AlCoNiTi (space group F-43m) / r2SCAN+rVV10 / average DOS within approximately ±0.2 eV of the Fermi level 0.257 states/eV per atom / avg. Fermi velocity vF 3.931 10⁵ m/s / spin polarization near EF 72.21 % / largest on-site spin moment 1.391 Bohr magnetons
IrPbRhTi (space group I-4m2) / r2SCAN / theoretical energy band gap 0.00 eV
lithium niobate-type FeO3Ti / PBEsol / formation energy from the elements -2.24 eV/atom [lab value: FeO3Ti (ilmenite, R-3): formation enthalpy -1239 kJ/mol (298 K)]
delafossite O2PdRh / PBEsol / softest optical mode frequency at q = 0 (negative if unstable) 145.2 1/cm
CdSnSiO5 (space group C2/c), -2.4% uniaxial strain along [001], other dimensions held / PBEsol / softest optical mode frequency at q = 0 (negative if unstable) 13.15 1/cm / mean electronic dielectric constant ε∞ 3.845 / n∞ (orientational average) 1.961
Sn3GeSi (space group R3m) / GFN1-xTB (tight binding) / softest optical mode frequency at q = 0 (negative if unstable) 20.99 1/cm
MgPbSe2 (space group P-3m1) / HLE17 / conduction-band effective mass 0.33 m0
CaHg (space group Cmcm), in the unit cell of CaZn / PBEsol (remark: without LO-TO splitting) / highest-frequency Γ mode without LO–TO splitting 203 1/cm
zinc-blende beryllium selenide (space group F-43m), (110) biaxial strain, ε = -1.6% / PBEsol on HSE06 bands + SOC / one-third of the trace of the electron mobility tensor at 300 K 625.1 cm²/(V s) / 300 K electron mobility averaged within the strain plane 512.8 cm²/(V s) / μn (300 K, normal to strain plane) 849.7 cm²/(V s) / Tr(μh)/3 at T = 300 K 387.3 cm²/(V s) / average μh in the strain plane at 300 K 487.8 cm²/(V s) / 300 K hole mobility in the direction normal to the strained plane 186.2 cm²/(V s)
BaCaLa2Rh (space group P4/mmm) / optB88-vdW / stiffness matrix element C33 65.90 GPa / stiffness matrix element C44 13.85 GPa / Poisson's ratio (Hill) 0.305 / polycrystalline P-wave velocity 3.526 km s⁻¹ / vt (polycrystal) 1.867 km s⁻¹ / ΘD (elastic) 186.1 K
RuSi2Y2 (space group P4/mbm) / r2SCAN+rVV10 / average DOS within approximately ±0.2 eV of the Fermi level 0.491 states/eV per atom
InMgRhTi (space group F-43m) / r2SCAN / formation energy from the elements -0.46 eV/atom
CuLiS2Se2SnZn (space group P1) / TASK / conduction-band effective mass 0.26 m0
BeBr3IZn (space group P1) / SevenNet-l3i5+D3(BJ) (machine-learned potential) / bulk modulus 11 GPa
Ba2AlBiO6 (space group Fm-3m) / TM / cell volume per atom 13.5 Å3/atom
SSe2Y2 (space group Immm), (100) biaxial strain, ε = +3% / WC / theoretical Eg (direct) 1.391 eV
AgAu2Mo (space group P4/mmm) / PBEsol / cell volume per atom 16.3 Å3/atom
Cu2HgTe4Ti (space group I-42m) / PET-OMAD-S (machine-learned potential) / stiffness matrix element C44 9.31 GPa / Poisson's ratio (Hill) 0.424 / polycrystalline P-wave velocity 3.153 km s⁻¹ / vt (polycrystal) 1.147 km s⁻¹ / ΘD (elastic) 127.2 K
half-Heusler CoSnTa / PET-OMAD-S (machine-learned potential) (remark: without LO-TO splitting) / highest-frequency Γ mode without LO–TO splitting 257 1/cm
GeTi2 (space group I4/mmm) / vdW-DF-cx / average DOS within approximately ±0.2 eV of the Fermi level 0.971 states/eV per atom
N3Nb2Ta (space group P6_3/mmc) / WC / average DOS within approximately ±0.4 eV of the Fermi level 0.217 states/eV per atom
Ir2MgSn2 (space group P-3m1), (11-20) biaxial strain, ε = +0.75% / HSE06 / softest optical mode frequency at q = 0 (negative if unstable) 79.92 1/cm
ZrAu5Sb (space group P4/mmm) / PBEsol / softest optical mode frequency at q = 0 (negative if unstable) 56.90 1/cm / phonon contribution to the basal-plane electrical resistivity at 300 K 21.56 μΩ·cm / c-axis electron-phonon resistivity at 300 K 52.13 μΩ·cm / electron-phonon coupling constant λ 0.503 / electron mean free path at 300 K 5.173 nm
Bi3In4P (space group P-43m) / r2SCAN / formation energy from the elements -0.10 eV/atom
FeS (iron(II) sulfide) (space group P6_3/mmc) / SCAN+rVV10 / theoretical energy band gap 0.00 eV [lab value: FeS (phase not stated): band gap 0.1 eV]
Cu4K4S3Se (space group Imm2) / PBEsol / polycrystalline P-wave velocity 4.708 km s⁻¹ / vt (polycrystal) 2.735 km s⁻¹ / ΘD (elastic) 324.2 K
BaBi2Hf (space group R-3m), (0001) biaxial strain, ε = +1% / PET-OMat-S (machine-learned potential) / softest optical mode frequency at q = 0 (negative if unstable) 69.89 1/cm
orthorhombic perovskite lanthanum gallate, +1.5% biaxial (001) strain at constant perpendicular cell length / r2SCAN / ε(0) 29.9 [lab value: LaGaO3 (Pnma): static permittivity 27 (by microwave measurement, on a polycrystal)]
Hf4N2SZn (space group P-6m2) / HSE06 / average DOS within approximately ±0.2 eV of the Fermi level 0.259 states/eV per atom
BeHg3Te4 (space group P3m1) / SCAN0 / theoretical energy band gap 0.94 eV
HgMg4Se4Te (space group Imm2) / PET-OMAD-S (machine-learned potential) / bulk modulus 44 GPa
FeIr3 (space group Fmmm) / AM05 / average DOS within approximately ±0.4 eV of the Fermi level 1.063 states/eV per atom / spin polarization near EF 0.99 % / largest on-site spin moment 2.394 Bohr magnetons